HSE06 gives VN (I41md) a volume of 8.3 Å³ per atom. Experimentally, VN (Fm-3m) has a volume of 8.82 Å³/atom (293 K, diffraction).